First-principles data

OFR2 predicts that Zr2Ta3Cr (space group R-3m) (on the lattice of Zr2V3Cr) has a N(E) within ~0.2 eV of E_F of 1.210 states/eV per atom.
HSE12s predicts that Nb₃Ru₄In (space group No. 166) has a N(E) within ~0.2 eV of E_F of 0.630 states/eV per atom.
HSE06+D3(BJ) predicts that naphthalene (C₁₀H₈) (at 1 GPa) has a calculated E_gap of 3.8 eV. Measurements on C10H8 (P21/c) at ambient pressure find a band gap of 5.5 eV (upper end of the quoted range of measured gaps).
DFT (r2SCAN) gives ScRhIn₅ (space group No. 123) (+0.5% uniaxial strain along [100]) a N(E) within ~0.2 eV of E_F of 0.301 states/eV per atom, an energy relative to the unstrained structure of 0.167 meV atom⁻¹ and a uniaxial stress (+ tensile, − compressive) of 0.591 GPa.
DFT (r2SCAN) gives Mo₁₅Sn₂Se₁₉ (space group No. 167) (-3% biaxial strain in the (0001) plane, other dimensions held) an energy relative to the unstrained structure of 14.07 meV atom⁻¹ and a direction-averaged in-plane stress σ_ip (positive for tension) of -3.691 GPa.
DFT (r2SCAN) predicts that Mg₇Ga (space group No. 187) has a N(E) within ~0.2 eV of E_F of 0.387 states/eV per atom, a G_H of 17.28 GPa, a Hill-averaged Young's modulus of 45.74 GPa, a C11 of 62.85 GPa, a C12 of 30.74 GPa and a C13 of 34.19 GPa.
HSE06+D3(BJ) gives C8H20AsLiO4 (space group C2/c) (at 9 GPa) a magnetic moment of 0.1 Bohr magnetons per atom.
SCAN0 predicts that CuFeBr₂I₂ (space group No. 1) (-2% biaxial strain in the (010) plane) has a magnetic moment of 0.0 Bohr magnetons per atom.